DFT results

MACE-MPA-0 (machine-learned potential) predicts that Mo3Fe3In2 (R-3m) has a volume per atom of 15 Å3/atom.
GW (G0W0 from PBE) predicts that B1 rubidium bromide has a calculated band gap of 6.8 eV. Measurements on RbBr (Fm-3m) find a band gap of 7.2 eV (NaCl structure).
RPBE predicts that cubic zirconium(IV) oxide (#225) has a directionally averaged hole effective mass (harmonic mean) of 0.713 mₑ.
HSE06 gives SbGaN2 (#156) a calculated band gap of 0.6 eV.
PBEsol predicts that a 2D slab of molybdenum(IV) telluride (MoTe2) (-1% biaxial strain in its plane) has an E_strained − E_unstrained of 2.791 meV per atom and an avg. in-plane σ_2D (tension > 0) of -1.167 N/m.
PBE predicts that Ba2HfZrSe6 (#164) has a calculated band gap of 0.0 eV.
PBE gives Nb2S5 (#139) a formation enthalpy of -0.5 eV per atom.
GFN1-xTB (tight binding) gives GeSi3 (#31) (-1.5% biaxial strain in the (010) plane) (remark: without LO-TO splitting) an ω_max(Γ) of 463 cm-1. Experiment gives Si0.75Ge0.25 (diamond-type random alloy, Fd-3m) a highest zone-centre phonon of 502 cm⁻¹ (film, 300 K, Raman scattering).